How well do first-principles methods describe half-Heusler YPdSb?

Lattice thermal conductivity at 300 K
- calculated, DFT-PBEsol: 8.276 W/(m K)
- calculated, PET-OMAD-S+D3(BJ) (machine-learned potential): 9.636 W/(m K)
- calculated, Boltzmann equation in r2SCAN: 7.14 W/(m K)
- calculated, DFT-r2SCAN: 7.057 W/(m K)
- measured: 2.4 W/(m K) (thermal conductivity, 300 K, lattice part)

Lattice constant a
- calculated, DFT-r2SCAN: 6.577 Å
- calculated, DFT-PBE: 6.604 Å
- measured: 6.497 Å (MgAgAs type (half-Heusler))